Calculated properties

Measurements on LiNbO3 (R3c) find an optical gap of 3.72 eV (single crystal, undoped). Within TASK, ilmenite LiNbO3 is found to have a computed widest gap near the Fermi level of 4.937 eV and a computed gap between filled and empty levels of 4.937 eV.
Measurements on undoped InSe (γ, R3m) find a band gap of 1.26 eV (single crystal, 300 K, direct). Within HSE06+D3, an aluminum-for-indium substitution (Al_In) (site 2 of 2) in gamma-InSe (7.14% Al) is found to have a computed widest gap near the Fermi level of 1.329 eV and a computed gap between filled and empty levels of 1.329 eV.
A sulfur-for-oxygen substitution (S_O) (site 7 of 8) in monoclinic AgNb3O8 [Cm] (4.17% S) was studied in PBEsol, where its computed widest gap near the Fermi level equals 1.839 eV and its computed gap between filled and empty levels equals 1.839 eV.
Measurements on SrCrO4 (P21/c) find a band gap of 2.44 eV (powder, UV-visible diffuse reflectance). scheelite-type SrCrO4 was studied in M06-SX, where its computed widest gap near the Fermi level equals 4.415 eV and its computed gap between filled and empty levels equals 4.415 eV.
Within RS-DDH, a neutral O vacancy (site 1 of 3) in BaSnNb2O8 [P-1] (36-atom cell) is found to have a computed widest gap near the Fermi level of 5.120 eV and a computed gap between filled and empty levels of 5.120 eV.
rhombohedral MgSc2MoO6 [R3] was studied in HSE06, where its computed widest gap near the Fermi level equals 2.293 eV, its computed gap between filled and empty levels equals 1.444 eV and its largest spin moment on one atom equals 1.627 μB.
monoclinic CsCaMnCl6 [C2] was studied in PBE0-1/3 (remark: doubtful), where its computed widest gap near the Fermi level equals 3.508 eV.
Within HSE06, rhombohedral Y3MoO6 [R-3] (remark: doubtful) is found to have a computed widest gap near the Fermi level of 3.023 eV.
Within HSE06, an iodine-for-selenium substitution (I_Se) (next to 2 Cd and 2 Zn) in monoclinic Cd2Zn3Se2Te3 [Cm] (1 in 6) is found to have a computed widest gap near the Fermi level of 1.669 eV and a computed gap between filled and empty levels of 0.000 eV.
Within CAM-B3LYP, a neutral missing tellurium atom (v_Te) (site 2 of 2) in trigonal WMoS2SeTe [P3m1] (36-atom cell) is found to have a computed widest gap near the Fermi level of 2.470 eV and a computed gap between filled and empty levels of 2.470 eV.
Within r²SCAN, tetragonal Zn5S2SeTe2 [I-4m2] is found to have a computed widest gap near the Fermi level of 1.517 eV and a computed gap between filled and empty levels of 1.517 eV.
Within PBEsol, a silicon-for-oxygen substitution (Si_O) (site 3 of 4) in monoclinic Sr2GeO4 [P21/c] (1 in 16) is found to have a computed widest gap near the Fermi level of 1.184 eV and a computed gap between filled and empty levels of 1.184 eV.
Within HSE06, a neutral lithium antisite on the potassium site (Li_K) in monoclinic KLiMgO2 [C2/m] (30-atom cell) is found to have a computed widest gap near the Fermi level of 4.849 eV and a computed gap between filled and empty levels of 4.849 eV.
MgPb2SnTe4 [P2/m] was studied in HSE06, where its computed widest gap near the Fermi level equals 0.403 eV and its computed gap between filled and empty levels equals 0.403 eV.
Within HSE06, a phosphorus-for-tellurium substitution (P_Te) (site 3 of 4) in monoclinic MgZn6S3Te4 [Cm] (1 in 12) is found to have a computed widest gap near the Fermi level of 1.910 eV and a computed gap between filled and empty levels of 0.000 eV.
An antimony-for-magnesium substitution (Sb_Mg) (site 2 of 2) in monoclinic Mg2ZnS3 [Cc] (1 in 12) was studied in HSE06, where its computed widest gap near the Fermi level equals 1.240 eV, its computed gap between filled and empty levels equals 1.240 eV, its net spin moment of the cell equals 1 μB and its largest spin moment on one atom equals 0.338 μB.
orthorhombic CuC2N3 [Cmcm] was studied in HSE06+D3(BJ), where its computed widest gap near the Fermi level equals 3.755 eV and its computed gap between filled and empty levels equals 3.755 eV.
A neutral sulfur antisite on the cadmium site (S_Cd) (site 3 of 4) in monoclinic MgCd4ZnS6 [Pm] (24-atom cell) was studied in HSEsol, where its computed widest gap near the Fermi level equals 1.935 eV and its computed gap between filled and empty levels equals 1.935 eV.
Cs substituting for Ba in Ba2CaF6 [Immm] (1 in 8) was studied in r2SCAN+D3(BJ)-ATM, where its computed widest gap near the Fermi level equals 7.239 eV and its computed gap between filled and empty levels equals 0.000 eV.
Within r2SCANh, Mn substituting for Ag in K2AgAs [Cmcm] (25% Mn) (remark: doubtful) is found to have a computed widest gap near the Fermi level of 0.764 eV.
Within DD-RSH-CAM, tetragonal Na2CdGeO4 [I-4] is found to have a computed widest gap near the Fermi level of 5.943 eV and a computed gap between filled and empty levels of 5.943 eV.
Experiment gives InGa3N4 (alloy, P63mc) a band gap of 2.55 eV (film, 105 nm, 295 K, optical transmission). P substituting for N (next to 2 Ga and 2 In) in InGa3N4 [Pmm2] (1 in 16) was studied in GW (G₀W₀@r2SCAN), where its computed widest gap near the Fermi level equals 1.391 eV and its computed gap between filled and empty levels equals 1.391 eV.
A neutral missing lead atom (v_Pb) in monoclinic AgPbBr3 [Pm] (35-atom cell) was studied in LC-ωPBE (remark: doubtful: the moment doesn't fit the electron count, so bands are partly filled on this k-mesh), where its computed widest gap near the Fermi level equals 3.868 eV, its computed gap between filled and empty levels equals 0.000 eV, its net spin moment of the cell equals 1 μB and its largest spin moment on one atom equals 0.321 μB.
As measured, CuCNS (P63mc) has a band gap of 3.6 eV. Within HSE06, beta-CuCNS [P63mc] is found to have a computed widest gap near the Fermi level of 3.197 eV and a computed gap between filled and empty levels of 3.197 eV.
When undoped TiS2 (P-3m1) is measured, the band gap is 0.2 eV (approximate, degenerate semiconductor). Within HSE06, a zinc-for-titanium substitution (Zn_Ti) in cubic TiS2 [Fd-3m] (1 in 16) is found to have a computed widest gap near the Fermi level of 0.435 eV and a computed gap between filled and empty levels of 0.000 eV.
A neutral S vacancy (site 2 of 5) in Hf4TiS10 [P-3m1] (45-atom cell) was studied in LDA (remark: doubtful), where its computed widest gap near the Fermi level equals 0.505 eV.
A selenium-for-tellurium substitution (Se_Te) (6-fold site) in sulphotsumoite (Bi3Te2S) (25% Se) was studied in B3PW91 (remark: doubtful), where its computed widest gap near the Fermi level equals 0.520 eV and its computed gap between filled and empty levels equals 0.520 eV.
Within r²SCAN, a silicon-for-phosphorus substitution (Si_P) in orthorhombic NaHgPO4 [Cmcm] (1 in 4) is found to have a computed widest gap near the Fermi level of 1.888 eV and a computed gap between filled and empty levels of 0.000 eV.
rhombohedral B5P2As2Sb [R3m] was studied in mBJ, where its computed widest gap near the Fermi level equals 0.774 eV and its computed gap between filled and empty levels equals 0.774 eV.
Within LDA, monoclinic Sr5CaO6 [C2/m] is found to have a computed widest gap near the Fermi level of 3.149 eV and a computed gap between filled and empty levels of 3.149 eV.
Within HSE06, a sodium-for-magnesium substitution (Na_Mg) in orthorhombic MgCd2ZnTe4 [Pmm2] (1 in 4) is found to have a computed widest gap near the Fermi level of 1.954 eV and a computed gap between filled and empty levels of 0.000 eV.
A neutral Br vacancy in TlGeF2Br [P-1] (30-atom cell) was studied in rVV10 (remark: doubtful: this method may have relaxed the cell to another structure than the given one), where its computed widest gap near the Fermi level equals 2.035 eV and its computed gap between filled and empty levels equals 0.253 eV.